How well do first-principles methods describe LaPtSi3 (I4mm)?

Lattice constant a: calculated: DFT (r2SCAN) 4.362 Å | experiment: 4.347 Å (tetragonal BaNiSn3-type, powder XRD); 4.347 Å (tetragonal BaNiSn3-type, 300 K, powder neutron diffraction)
Debye temperature: calculated: DFT (r2SCAN) 367 K | experiment: 344 K (tetragonal BaNiSn3-type, powder, calorimetric, specific heat)
Electron-phonon coupling: calculated: linear response in r2SCAN 0.4 | experiment: 0.47 (polycrystal, by McMillan's formula, from Tc and Debye temperature)
Lattice constant c: calculated: DFT (r2SCAN) 9.661 Å | experiment: 9.633 Å (tetragonal BaNiSn3-type, powder XRD); 9.637 Å (tetragonal BaNiSn3-type, 300 K, powder neutron diffraction)